Calculated properties

Formula  Space group  Case  Method  Remark  Ionization energy [eV]  experiment
ordered Ge0.5Si0.5O2(110) slab  I4_1md, no. 109  t_film = 6.5 Å  LDA  -  8.80  -
C2SiTi(10-10) slab  P6_3mc, no. 186  t_film = 5.6 Å  PBE  -  5.26  -
ordered Sn0.5Si0.5O2(010) slab  Cmmm, no. 65  t_film = 13.0 Å  PBE  -  7.26  -
CsGaS2-mC16(001) slab  -  t_film = 13.8 Å  PBEsol+D3  -  4.98  -
ordered W0.5Mo0.5Se2  C2/m, no. 12  2D form, 1L  PBE+D3(BJ)  -  5.17  -
CGeSiSn(11-20) slab  P3m1, no. 156  t_film = 7.5 Å  LDA  -  4.79  -
GeSiSn(11-20) slab  P3m1, no. 156  slab thickness 4.2 Å, H-passivated  r2SCAN+rVV10  -  5.08  -
BiSbSnTe4  R3m, no. 160  2D form, 2 monolayers  PBE  doubtful  4.75  -
ordered Bi2S0.5Se0.5Te2  C2/m, no. 12  2D form, 1L  LDA  -  5.61  -
CaGeN2(110) slab  I-42d, no. 122  t_film = 7.7 Å  r2SCAN+D3(BJ)  -  4.72  -
ordered Sn0.5Ge0.5Se  -  2D form  LDA  -  4.93  -
w-indium nitride(10-10) slab  -  t_film = 6.1 Å  PBE  -  5.01  -
zinc-blende Si0.5Sn0.5(110) slab  -  slab thickness 6.4 Å, H-passivated  PBE  -  4.70  -
huebnerite manganese tungstate(001) slab  -  t_film = 7.5 Å  PBEsol  -  5.26  -
ferruccite (NaBF4)  Cmcm  (001) surface, 3.4 Å film  r2SCAN  -  9.62  -
Cd3SSe2(010) slab  Cmc2_1, no. 36  t_film = 11.0 Å  PBEsol  -  5.77  -
InGaO3  R-3  (0001) surface, 9.4 Å film  PBE+D3  -  6.48  -
alpha-SnO  P4/nmm  sheet, 3 layers  LDA  -  4.31  SnO (P4/nmm): ionisation energy = 4.65 eV (film, p-type, measured in air, photoelectron spectroscopy in air)
Ta2O5  Cmmm  (010) surface, 13.0 Å film  PBE0@PBE  -  7.21  -
GeN4SiSn(010) slab  P2_1/m, no. 11  t_film = 7.9 Å  r2SCAN  -  5.86  -
GeTe  -  (100) film, about 12 Å thick  r2SCAN+rVV10  -  4.23  -
orpiment (arsenic trisulfide)  -  2D form, 1L  HSE06@PBE  -  6.47  -
CsI (cesium iodide)  -  (001)-oriented slab, ≈12 Å thick, Cs → Rb substitution at the outermost Cs sites  HSE06@PBE  -  6.25  -
Cu2O (cuprous oxide)  Pn-3m, no. 224  (111)-oriented surface, t_film = 7.3 Å  PBEsol  -  4.91  ionisation energy = 5.54 eV (cuprite, simple cubic, (111) face, 300 K, photoemission with 6 eV laser light)
Rb2SnF6 (rubidium hexafluorostannate)  P-3m1, no. 164  (10-10)-oriented surface, t_film = 21.4 Å  LDA  -  7.52  -
2H-tungsten ditelluride  -  2D form, 1L  revTPSS  -  4.76  -
SrS (strontium sulfide)  -  (001)-oriented slab, ≈9 Å thick, Sr → Ba substitution at the outermost Sr sites  r2SCAN  -  3.69  -
ordered Ga0.2Al0.8Sb(010) slab  Imm2, no. 44  t_film = 10.9 Å  HSE06@PBE  -  5.05  -
ordered Sn0.5Ge0.5O2(001) slab  P2/c, no. 13  t_film = 7.6 Å  PBE  -  7.33  -
AlPO4 (aluminum phosphate)  P2_1, no. 4  (001)-oriented surface, t_film = 9.0 Å  PBE+D3  -  7.81  -
Mg2S3Zn(11-20) slab  P-3m1, no. 164  t_film = 7.3 Å  HSE06@PBE  -  6.00  -
SSeW  P-3m1, no. 164  2D form, 2 monolayers  PBE+D3(BJ)  -  5.62  -